Computed values

formula, space group, case, method, remark, result, observed
B1 hafnium mononitride, -, applied [001]–[110] shear of +5.4%, r²SCAN, without LO-TO splitting, highest phonon wavenumber at q = 0 (without LO–TO splitting) 497 cm-1, -
Zn₃BN₃, #123, -, LDA, -, average volume per atom 10.0 A^3/atom, -
Ru₃Al₂Si, #123, -, HSE06, without LO-TO splitting, highest phonon wavenumber at q = 0 (without LO–TO splitting) 407 cm-1, -
Zr₂NbN, #194, -, r²SCAN+D3(BJ)-ATM, -, formation energy per atom -0.88 eV per atom, -
PdB, #141, -, r²SCAN-L, -, average volume per atom 10.8 A^3/atom, -
hcp Ag, P63/mmc, -1% biaxial strain in the (11-20) plane, HSE06, -, average volume per atom 17.7 A^3/atom, unstrained Ag (P63/mmc): volume = 17.81 Å³/atom (diffraction)
ZnV2O6, C2, -, GGA-PBEsol, doubtful: a label or description may not fit the structure that was computed, direction-averaged optical dielectric constant 4.610, -
VMo₂, #63, -, MS-PBEl, -, calculated energy band gap 0.00 eV, -
Ca₃ZnSn₂, #123, -, WC, -, calculated energy band gap 0.00 eV, -
K₂TiCl₂I₄, #12, -, GGA-PBEsol, -, formation energy per atom -1.46 eV per atom, -
Pb2CdS3, Immm, +3% biaxial strain in the (001) plane, PET-MAD-S 1.6 (machine-learned potential), -, average volume per atom 25.4 A^3/atom, -
Cd₃PbSe₄, #47, -, r²SCAN+SOC, -, formation energy per atom -0.61 eV per atom, -
SrLa2O2F4, I4/mmm, -, SevenNet-0+D3(BJ) (machine-learned potential), -, average volume per atom 14.9 A^3/atom, -
wurtzite zinc telluride, #186, (101̄0) plane strained biaxially by +2.4%, GGA-PBEsol, without LO-TO splitting, highest phonon wavenumber at q = 0 (without LO–TO splitting) 177 cm-1, unstrained ZnTe (F-43m): highest zone-centre phonon = 176.8 cm⁻¹ (inelastic neutron scattering at room temperature)
Ca2Al2Se5, P-3m1, -, r²SCAN+D3(BJ), -, average volume per atom 25.6 A^3/atom, -
TiNbAu, #129, -, r²SCAN, -, average volume per atom 17.2 A^3/atom, -
K₃Cu₃As₂, #166, -, GGA-PBEsol, -, average volume per atom 23.7 A^3/atom, -
Hf₃TaBi₂P₂, #156, -, GGA-PBEsol, -, elastic stiffness constant C33 198.5 GPa; elastic stiffness constant C44 109.9 GPa; Poisson's ratio from the Hill-averaged bulk and shear moduli 0.273; polycrystalline P-wave velocity 4.224 km s⁻¹; transverse sound velocity v_t of the polycrystalline aggregate 2.360 km s⁻¹; Debye temperature from elastic constants 286.9 K, -
Ba₂O₈I₃Br, #5, -, GGA-PBEsol, -, hole effective mass (harmonic mean over directions) 1.203 m_e; maximum phonon frequency at Γ (simulation cell) 724.6 cm-1, -
TaCoAl₅, #123, -, GGA-PBEsol, -, compression modulus 134 GPa, -
Ta5Ge, Cmmm, on the lattice of Ta5Sn, PET-OMAD-S (machine-learned potential), -, lowest zone-centre optic mode frequency (negative when imaginary) 48.21 cm-1, -
Y4AsP2Se, P2/m, "+1.5% biaxial strain in the (001) plane, other dimensions held", PET-OMat-S (machine-learned potential), -, lowest zone-centre optic mode frequency (negative when imaginary) 97.34 cm-1, -
ZnPbSn2P3Sb, P1, +1% biaxial strain in the (100) plane, GGA-PBEsol, -, lowest zone-centre optic mode frequency (negative when imaginary) 50.19 cm-1, -
PdAu₂Zn₂, #166, (0001) plane strained biaxially by -0.5%, GGA-PBEsol, without LO-TO splitting, highest phonon wavenumber at q = 0 (without LO–TO splitting) 191 cm-1, -